First-principles data

| compound | symmetry | system | experiment | functional | remark | result |
|---|---|---|---|---|---|---|
| γ'-MoC | P63/mmc | - | - | PBE0 | - | bulk modulus B 364 GPa |
| tetragonal nickel tantalum oxide (NiTa2O6) | #136 | - | volume 11.33 Å³/atom (diffraction) | r2SCANh | - | mean atomic volume 11.2 Å3/atom |
| spinel CdCr2O4 | - | - | a = 8.6 Å (H1_1 (spinel type), diffraction) | optB88-vdW | - | unit-cell parameter a 8.643 Å |
| BaTi4O9 | Pmmn | on the r2SCAN+rVV10 structure | - | DFT-r2SCAN | - | high-frequency dielectric constant ε_∞ 5.22 |
| wurtzite CdS | - | - | zone-centre LO phonon 304 cm⁻¹ (wurtzite, A1) | BLYP | - | top Γ-point phonon frequency ν_max with the long-range dipole-dipole (LO-TO) correction 266 1/cm |
| monoclinic P2Se5 | #14 | - | volume 26.97 Å³/atom (295 K, diffraction) | HSEsol | - | mean atomic volume 26.9 Å3/atom |
| TlCl | Pm-3m | - | a = 3.84 Å (CsCl type, 298 K) | DFT (LDA) | - | unit-cell parameter a 3.694 Å |
| hexagonal VSi2 | - | - | - | vdW-DF3-opt2 | - | spin magnetic moment μ_S on the vanadium atom 0.00 μ_B |
| parawollastonite-type CdSiO3 | - | - | band gap 5.1 eV (powder, 10 K, synchrotron UV-VUV luminescence excitation edge) | r2SCAN0 | - | computed E_g (direct) 5.68 eV |
| ScMn2 Laves phase | - | - | - | MACE-MPA-0 (a learned potential that was trained on PBE), at its own relaxed structure and not DFT's | - | mean atomic volume 14.1 Å3/atom |
| filled skutterudite CeFe4P12 | Im-3 | - | - | BLYP | - | spin magnetic moment μ_S on the cerium atom 0.00 μ_B |
| B1 GdAs | - | - | - | HSEsol | in its own antiferromagnetic order | net magnetic moment μ 0.00 μ_B/atom |